VNbP in No. 157, substitutional W on the vanadium site, 1 out of 9 by LDA => density of states within about 0.4 eV of the Fermi level 0.576 states/eV per atom
alpha-FeBiO3, substitutional Mn on the Bi site, 1 out of 6 by DSH => calculated widest gap near the Fermi level 2.691 eV, calculated gap between filled and empty levels 0.000 eV, net spin moment of the cell 4 μB, largest spin moment on one atom 4.355 μB
BaSI in No. 12, (010) slab, 6.4 Å thick by HSEsol+SOC => calculated smallest direct gap 3.196 eV
Bi3O4Br in No. 123, substitutional Pb on the Bi site (8-fold site), 1 out of 12 by vdW-DF => net spin moment of the cell 1 μB, largest spin moment on one atom 0.256 μB
Al2FeLa3O9 in No. 164, neutral missing La atom (site 2 of 2), calculated in a cell of 45 atoms by HSE06 (remark: doubtful) => calculated widest gap near the Fermi level 2.395 eV
Yb4Ni8Sn3Pb in P4/mmm by rMS-RPBEl (remark: doubtful: it includes the strain energy of another functional's geometry) => formation energy -0.19 eV/atom
Hf4CN in Cmmm by HSE06 (remark: doubtful: it includes the strain energy of another functional's geometry) => formation energy -1.05 eV/atom
Si11C in No. 25, neutral missing Si atom (site 7 of 7), 48-atom simulation cell, Si-rich chemical potentials by r²SCAN (remark: doubtful) => formation energy 1.70 eV
ScNaCs2H6, (110) thin film, ≈9 Å thick, H → Br substitution at the outermost H sites by GGA-PBEsol => ionization potential 4.76 eV
Ni5Fe3 in No. 65 by mTASK => density of states within about 0.4 eV of the Fermi level 0.536 states/eV per atom, spin polarisation near the Fermi level -54.23 %, largest spin moment on one atom 3.277 μB
Ni2TiMgSb2 in No. 122, substitutional Co on the Ni site, 1 out of 8 by r²SCAN => calculated widest gap near the Fermi level 0.488 eV, calculated gap between filled and empty levels 0.000 eV [experiment: undoped Ni2TiMgSb2 (alloy, F-43m): band gap = 0.22 eV (thermal activation of electrical conductivity)]
HfScN2 in No. 123, (110) slab, 11.2 Å thick by GGA-PBEsol => work function 2.20 eV